Computed values

HSE predicts that Al4MgSr [No. 216] has a computed band gap of 0.00 eV.

r2SCAN+D3(BJ) gives CH7N7O4 [No. 7] ((001) biaxial strain, ε = +1.5%) a volume of 9.1 Å³ per atom. Measurements on unstrained CH7N7O4 (Pc) find a volume of 9.59 Å³/atom (293 K, diffraction).